Calculated properties

We ran PBE on a neutral fluorine interstitial defect in wurtzite carborundum (48-atom simulation cell) and found that its computed maximum bandgap in the neighbourhood of the Fermi energy is 2.303 eV and its computed ε(lowest unoccupied) − ε(highest occupied) is 0.000 eV. When undoped SiC (2H, P63mc) is measured, the band gap is 3.33 eV (indirect, exciton gap).
When TaWSe4 in Cm, no. 8 is calculated with PBE (remark: doubtful: it includes the strain energy of another functional's geometry), the formation energy is -0.65 eV per atom.
When nitrogen on the oxygen site (3-fold site) in ordered Sn0.5Si0.5O2 in Cmmm, no. 65 (1 out of 16) is calculated with HSE06, the computed ε(lowest unoccupied) − ε(highest occupied) is 2.617 eV, the net magnetic moment of the simulation cell (spin only) is 1 Bohr magnetons and the maximum local spin moment is 0.592 Bohr magnetons.
We ran LDA on a neutral Ga vacancy (6-fold site) in GaAlO3 in R3 (40-atom cell, from the pure elements) (remark: doubtful: it includes the strain energy of another functional's geometry) and found that its defect formation energy is 9.79 eV.
When MoPt2(001) in Immm, no. 71 (film 12.4 angstroms in thickness) is calculated with PBEsol, the surface energy per unit area is 2.68 J m⁻².
We ran PET-OMat-S+D3(BJ) (machine-learned potential) on indium on the molybdenum site (site 1 of 4) in ordered MoSSe0.75Te0.25 in P3m1, no. 156 (1 out of 12) and found that its energy of substitution is 3.53 eV.
When the (110) face of rutile (titania) (film 12.9 angstroms in thickness) is calculated with HSE06, the ionisation energy is 8.51 eV. Experiment gives it an ionisation energy of 8 eV ((110) face).
When ordered Hf0.25Ti0.75N(110) in P4/mmm, no. 123 (film 8.7 angstroms in thickness) is calculated with PET-OMAD-S (machine-learned potential), the surface energy per unit area is 1.31 J m⁻².
When MgCdZn4O6 in Cm is calculated with LDA, the electron effective mass is 0.15 m₀.
We ran MACE-MPA-0 (machine-learned potential) on MnP-type cobalt monoarsenide(001) (film 5.9 angstroms in thickness) and found that its surface energy per unit area is 1.10 J m⁻².
We ran HSE06@PBE on barium selenite (BaSeO3) in P21/m, no. 11 and found that its computed band gap is 5.15 eV.
When the (100) surface of Ag3Sn in Pmmn (9.6 Å film) is calculated with revPBE, the electronic density of states near the Fermi level (within about 0.2 eV) is 0.270 states/eV per atom.
We ran r²SCAN on ordered ZrSi0.5Ge0.5O4 in Pmmm, no. 47 and found that its hole effective mass (harmonic mean over directions) is 2.458 m₀.
We ran PBE+D3(BJ) on a 2D slab of ordered W0.5Mo0.5S2 in C2/m, no. 12 (number of layers: 2) and found that its electron affinity is 4.14 eV.
We ran MACE-MPA-0 (machine-learned potential) on Sc5Al2N7 in C2/m, no. 12 and found that its bulk modulus B0 is 218 GPa.
We ran PBEsol on a neutral Si vacancy in β-Si3N4 in P63/m (28-atom cell, N-rich) and found that its defect formation energy is 9.09 eV.
We ran r²SCAN on a neutral vacancy on the silver sublattice (site 4 of 4) in AgAl in Pm, no. 6 (Ag-rich case, periodic cell with 32 atoms) and found that its defect formation energy is 0.48 eV.
When oxygen on the nitrogen site in Ga4NPAs2 in I-4, no. 82 (1 out of 4) is calculated with PBE (remark: doubtful), the net magnetic moment of the simulation cell (spin only) is 0.001 Bohr magnetons and the maximum local spin moment is 0.000 Bohr magnetons.
We ran PBEsol on LiBeAs in P4/nmm and found that its computed maximum bandgap in the neighbourhood of the Fermi energy is 0.941 eV and its computed ε(lowest unoccupied) − ε(highest occupied) is 0.941 eV.
When K2BiAsSnS6 in P3 is calculated with LDA, the average ε∞ is 7.191 and the directionally averaged long-wavelength refractive index is 2.682.
We ran PBE on the (100) surface of InAl2P3 in Cmc21 (6.0 Å film) and found that its surface energy per unit area is 0.80 J m⁻².
We ran PBE on the (100) surface of RuPdNiSi6 in I4mm (5.9 Å film) and found that its E_vac − EF is 4.73 eV.
We ran PBEsol on a (001)-oriented slab of indium metal (In) (thickness of about 11 Å, with substitution of the outermost In by Al) and found that its computed band gap is 0.00 eV.
When a 2D slab of niobium oxydiiodide (NbOI2) in C2, no. 5 (number of layers: 2) is calculated with LDA (remark: doubtful), the cleaving energy is 0.23 J m⁻².
When ordered In0.5Al0.5B2N3 in Cm, no. 8 is calculated with MACE-MPA-0 (machine-learned potential) (remark: doubtful: the cell and its end members may not have kept one structure), the ΔH_mix relative to InAl5N6 (Cm) and InB5N6 (Cm) is 225.1 meV/atom.
When barium on the cesium site in B2 caesium chloride (x_Ba = 25%) is calculated with PBE, the length of lattice vector a is 4.128 Å, the average of the 8 shortest interatomic distances from the doping site is 3.575 Å and the ΔV/V (per-atom volumes) is -5.122 %.
We ran PBEsol+D3(BJ) on corundum-type indium sesquioxide(0001) in R-3c, no. 167 (film 4.9 angstroms in thickness) (remark: doubtful: it includes the strain energy of another functional's geometry) and found that its surface energy per unit area is 1.55 J m⁻².
When a neutral thorium self-interstitial in NaTh3 in Pm-3m, no. 221 (32-atom simulation cell) is calculated with PBEsol, the electronic density of states near the Fermi level (within about 0.4 eV) is 1.420 states/eV per atom.
We ran HSE06@PBE on a (110)-oriented slab of zirconium orthosilicate (ZrSiO4) (thickness of about 9 Å, with substitution of the outermost O by Se) and found that its ionisation energy is 5.79 eV.
When ordered W0.75Mo0.25SSe in P-6m2, no. 187 is calculated with PBE+D3(BJ), the length of lattice vector a is 3.213 Å and the lattice constant c is 24.85 Å.
We ran r²SCAN on ScGe2SbSe5 in P3m1, no. 156 and found that its hole effective mass (harmonic mean over directions) is 0.458 m₀.
When tellurium on the selenium site (site 1 of 3) in ordered PtS0.5Se1.5 in P3m1, no. 156 (1 out of 12) is calculated with r²SCAN (remark: doubtful: it includes the strain energy of another functional's geometry), the energy of substitution is 0.22 eV.